{"formula": "hcp Y", "case": "at 4.5 GPa", "expt.": "Y (P63/mmc) at ambient pressure: resistivity = 35.5 μΩ cm (along c, 295 K, handbook value); Y (hexagonal, P63/mmc) at ambient pressure: resistivity = 72 μΩ cm (in the basal plane); Y (α, P63/mmc) at ambient pressure: electron–phonon coupling constant = 0.3", "xc": "PBEsol", "ab-plane electron-phonon resistivity at 300 K [uOhm cm]": 71.69, "ρph(300 K) along c [uOhm cm]": 34.51, "EPC constant λ": 0.895, "mean free path of electrons at 300 K [nm]": 1.802}
{"formula": "C15 HfW2", "case": "+1% uniaxial strain along [111]", "xc": "r2SCAN", "ab-plane electron-phonon resistivity at 300 K [uOhm cm]": 10.67, "ρph(300 K) along c [uOhm cm]": 10.85, "EPC constant λ": 0.196, "mean free path of electrons at 300 K [nm]": 17.51}
{"formula": "hcp Re", "case": "at 2.5 GPa", "expt.": "Re (P63/mmc) at ambient pressure: resistivity = 17.5 μΩ cm (single crystal, in the basal plane, 275 K), electron–phonon coupling constant = 0.46 (by McMillan's formula, McMillan formula from Tc and Debye temperature); Re (hcp, P63/mmc) at ambient pressure: resistivity = 17.63 μΩ cm (single crystal, along c, 300 K)", "xc": "PBEsol", "ab-plane electron-phonon resistivity at 300 K [uOhm cm]": 13.71, "ρph(300 K) along c [uOhm cm]": 9.669, "EPC constant λ": 0.659, "mean free path of electrons at 300 K [nm]": 5.673}
{"formula": "hcp Mg", "sg": "P63/mmc", "case": "-1.5% biaxial strain in the (0001) plane", "expt.": "unstrained Mg (P63/mmc): resistivity = 3.8 μΩ cm (single crystal, along c, 293 K), electron–phonon coupling constant = 0.35 (empirical, from tunnelling, Tc and specific heat); unstrained Mg (hcp, P63/mmc): resistivity = 4.5 μΩ cm (in the basal plane, 293 K)", "xc": "r2SCAN", "ab-plane electron-phonon resistivity at 300 K [uOhm cm]": 4.380, "ρph(300 K) along c [uOhm cm]": 3.334, "EPC constant λ": 0.219, "mean free path of electrons at 300 K [nm]": 28.19}
{"formula": "CsCl-type ScAg", "case": "+1% uniaxial strain along [001]", "xc": "r2SCAN", "ab-plane electron-phonon resistivity at 300 K [uOhm cm]": 19.23, "ρph(300 K) along c [uOhm cm]": 19.57, "EPC constant λ": 0.380, "mean free path of electrons at 300 K [nm]": 5.345}
{"formula": "AlB2-type TiB2", "sg": "P6/mmm", "case": "at 3 GPa", "expt.": "TiB2 (P6/mmm) at ambient pressure: resistivity = 7 μΩ cm, resistivity = 6.5 μΩ cm (single crystal, along c, 293 K)", "xc": "r2SCAN", "ab-plane electron-phonon resistivity at 300 K [uOhm cm]": 6.128, "ρph(300 K) along c [uOhm cm]": 7.739, "EPC constant λ": 0.125, "mean free path of electrons at 300 K [nm]": 38.95}
{"formula": "WC-type NbN", "sg": "P-6m2, No. 187", "expt.": "NbN (Fm-3m): electron–phonon coupling constant = 0.906 (by McMillan's formula); NbN (cubic, Fm-3m): resistivity = 58 μΩ cm", "xc": "PBEsol", "remark": "doubtful", "ab-plane electron-phonon resistivity at 300 K [uOhm cm]": 27.41, "ρph(300 K) along c [uOhm cm]": 39.02, "EPC constant λ": 0.101, "mean free path of electrons at 300 K [nm]": 21.27}
{"formula": "AlB2-type ScB2", "sg": "P6/mmm, No. 191", "expt.": "resistivity = 15 μΩ cm (295 K), resistivity = 55 μΩ cm (293 K, approximate, read from a figure)", "xc": "PBEsol", "ab-plane electron-phonon resistivity at 300 K [uOhm cm]": 7.458, "ρph(300 K) along c [uOhm cm]": 8.712, "EPC constant λ": 0.303, "mean free path of electrons at 300 K [nm]": 13.80}
{"formula": "B2 ZrRu", "sg": "Pm-3m, No. 221", "case": "+3% biaxial strain in the (001) plane, other dimensions held", "xc": "PBEsol", "ab-plane electron-phonon resistivity at 300 K [uOhm cm]": 8.528, "ρph(300 K) along c [uOhm cm]": 7.976, "EPC constant λ": 0.191, "mean free path of electrons at 300 K [nm]": 27.71}
{"formula": "CsCl-type MgLa", "case": "+2% uniaxial strain along [001]", "xc": "r2SCAN", "ab-plane electron-phonon resistivity at 300 K [uOhm cm]": 63.27, "ρph(300 K) along c [uOhm cm]": 58.69, "mean free path of electrons at 300 K [nm]": 2.851}
{"formula": "hcp Li", "sg": "P63/mmc", "expt.": "Li (bcc, Im-3m): resistivity = 8.6 μΩ cm, resistivity = 8.55 μΩ cm (273 K); Li (phase not stated): electron–phonon coupling constant = 0.45 (point-contact (transport-like) lambda, free-electron model, point-contact spectroscopy)", "xc": "PBEsol", "ab-plane electron-phonon resistivity at 300 K [uOhm cm]": 10.27, "ρph(300 K) along c [uOhm cm]": 9.668, "EPC constant λ": 0.375, "mean free path of electrons at 300 K [nm]": 10.39}
{"formula": "hexagonal HfB2", "case": "at 10 GPa", "expt.": "HfB2 (P6/mmm) at ambient pressure: resistivity = 10 μΩ cm", "xc": "PBEsol", "remark": "doubtful", "ab-plane electron-phonon resistivity at 300 K [uOhm cm]": 3.840, "ρph(300 K) along c [uOhm cm]": 4.779}